{"formula": "Ru₂MoCrN₄", "sg": "P6̄m2, no. 187", "xc": "r2SCAN", "volume [Å³/atom]": 9.4}
{"formula": "YNi₄Si₆", "sg": "I4̄2m, no. 121", "xc": "r2SCAN", "volume [Å³/atom]": 14.0}
{"formula": "Lu₂Ge₂O₅", "sg": "P3̄m1, no. 164", "xc": "rev-vdW-DF2", "volume [Å³/atom]": 14.3}
{"formula": "ZrTe₅ (zirconium pentatelluride)", "sg": "Cmcm, no. 63", "case": "ε_[001] = -1.5%, uniaxial", "xc": "SCAN+rVV10", "volume [Å³/atom]": 33.3}
{"formula": "gamma-CsPbI3", "sg": "Pnma", "case": "+0.75% biaxial strain in the (001) plane", "xc": "SevenNet-0 (machine-learned potential)", "volume [Å³/atom]": 49.9, "observed": "unstrained CsPbI3 (Pnma): volume 44.39 Å³/atom (293 K, diffraction)"}
{"formula": "Mg₃CrO₆", "sg": "R3, no. 146", "xc": "OFR2", "volume [Å³/atom]": 9.9}
{"formula": "CaOF", "sg": "C2/m, no. 12", "xc": "PBEsol+D3", "volume [Å³/atom]": 12.7}
{"formula": "Au₇In₂Ga₂", "sg": "C2/m, no. 12", "case": "biaxial ε_∥ = -0.5%, (001) plane", "xc": "PBEsol", "volume [Å³/atom]": 19.3}
{"formula": "FeIn₃", "sg": "P4₂/mnm, no. 136", "xc": "PBEsol", "volume [Å³/atom]": 20.3}
{"formula": "Ti2MnAu9", "sg": "P4/mmm", "xc": "PBEsol", "volume [Å³/atom]": 16.8}
{"formula": "Ag₃Cu₅", "sg": "P2/m, no. 10", "xc": "PBEsol", "volume [Å³/atom]": 13.5}
{"formula": "AgGaO2", "sg": "P3m1", "xc": "r2SCAN", "volume [Å³/atom]": 11.5, "observed": "AgGaO2 (Pna21): volume 13.59 Å³/atom (293 K, diffraction)"}
{"formula": "ordered Ge₀.₈₁₂₅Si₀.₁₈₇₅", "sg": "R3m, no. 160", "xc": "PBEsol", "volume [Å³/atom]": 22.2}
{"formula": "C₇H₈S", "sg": "P2₁, no. 4", "xc": "r2SCAN+D3(BJ)", "volume [Å³/atom]": 10.2}
{"formula": "MnCo₂Tl₃", "sg": "P4/mmm, no. 123", "xc": "PBEsol", "volume [Å³/atom]": 16.5}
{"formula": "K₂ZrTaO₆", "sg": "Fm3̄m, no. 225", "case": "biaxial ε_∥ = +0.75%, (001) plane", "xc": "LDA", "volume [Å³/atom]": 13.4}